First-principles data

HSEsol predicts that the neutral yttrium vacancy in Ca₃Pt₄Y [I4/mmm, #139] (32 atoms/cell) has a near-Fermi-level density of states (DOS, window half-width ≈ 0.4 eV) of 0.210 states/eV per atom. DFT (LDA) gives the RhSbV(110) surface [F4̄3m, #216] (film 10.6 angstroms in thickness) a near-Fermi-level density of states (DOS, window half-width ≈ 0.2 eV) of 0.776 states/eV per atom, a spin polarization near the Fermi level of 75.09 % and a maximum site-projected spin moment of 2.001 μ_B. rev-vdW-DF2 predicts that a 2D slab of Mo₃S₅Se₅Ta₂ [Cm, #8] (2-layer) has a near-Fermi-level density of states (DOS, window half-width ≈ 0.2 eV) of 0.420 states/eV per atom. vdW-DF2 gives the Hf₄Ru₅Y(110) surface [P4/mmm, #123] (film 9.1 angstroms in thickness) (remark: doubtful: it includes the strain energy of another functional's geometry) a surface energy σ of 1.81 J/m^2. HSE12 gives AlFrPo₂ [C2/c, #15] a calculated Eg of 2.36 eV. PBEsol+D3(BJ) gives the CaSb(101̄0) surface [P6₃/mmc, #194] (film 8.2 angstroms in thickness) (remark: doubtful: it includes the strain energy of another functional's geometry) a surface energy σ of 0.79 J/m^2. DFT-r2SCAN gives the AsBaCu(001) surface [P2₁3, #198] (film 13.2 angstroms in thickness) a calculated direct gap Eg,dir of 1.084 eV. PET-OMat-S (machine-learned potential) predicts that HfPtSi [P2₁/m, #11] (remark: without LO-TO splitting) has a highest Γ-point phonon frequency of 386 cm⁻¹. DFT-HSE06 gives a fluorine-on-chlorine substitution in Cl₂Cu₂O₅Te₂ [P4̄, #81] (1-in-8 replacement) (remark: not the ground state) a substitutional energy of -1.48 eV. DFT-PBEsol gives C₆Ge₂SiSn [Cm, #8] a near-Fermi-level density of states (DOS, window half-width ≈ 0.4 eV) of 0.192 states/eV per atom. Measurements on bulk O2Zr (monoclinic, P21/c) find a smallest direct gap of 5.3 eV (electron energy loss spectroscopy). DFT-PBEsol predicts that the O₂Zr(001) surface [C2/m, #12] (film 13.0 angstroms in thickness) has a calculated direct gap Eg,dir of 4.085 eV. DFT-r2SCAN gives the (11-20) surface of CaScB4 [P6/mmm] (6.3 Å film) a mean distance to the closest neighbouring atom of 1.941 Å, a z_max − z_min of the slab's atomic positions of 5.415 Å and a minimum atomic pair distance r_min of 1.562 Å. DFT-PBEsol predicts that BiP₂Sn₄ [C2/m, #12] has a lattice parameter along the a axis of 6.872 Å, a lattice parameter b of 3.993 Å, a unit-cell edge length c of 12.96 Å, a D_calc of 7.081 g/cm³, a mean distance to the closest neighbouring atom of 2.809 Å and a mean interatomic distance between phosphorus and its 6 nearest neighbouring atoms of 2.774 Å. DFT-r2SCAN predicts that Cd substituting for Cu in KCuTe [P63/mmc] (1 in 8) has a lattice parameter along the a axis of 4.504 Å, a unit-cell edge length c of 10.14 Å, an average nearest-neighbor distance at the 3-coordinate dopant site of 2.785 Å and a ΔV/V (per-atom volumes) of 3.722 %. HLE17 gives a neutral Ar interstitial in Sr2Ta5O9 [P4/mmm] (32-atom cell) a near-Fermi-level density of states (DOS, window half-width ≈ 0.4 eV) of 0.185 states/eV per atom. DFT-HSE06 predicts that a calcium-on-tantalum substitution in TaV₂ Laves phase [Fd3̄m, #227] (1-in-8 replacement) has a substitutional energy of 4.57 eV.